First-principles data

Ta2O5 (space group Pmmn), (010) surface, 19.5 Å film | HSE06@PBE | calculated E_g^dir: 3.809 eV; vs lab value: bulk Ta2O5 (Amm2): band gap = 4.0 eV (powder, diffuse reflectance)
monoclinic ordered Bi2S1.5Te1.5 (space group C2/m), nanosheet, 2 monolayers | DFT-LDA (remark: doubtful: the gap is so narrow that the bands may be crossed or inverted) | calculated E_g^dir: 0.175 eV; vs lab value: bulk Bi2S1.5Te1.5 (alloy, R-3m): band gap = 0.2 eV (ARPES at 10-80 K)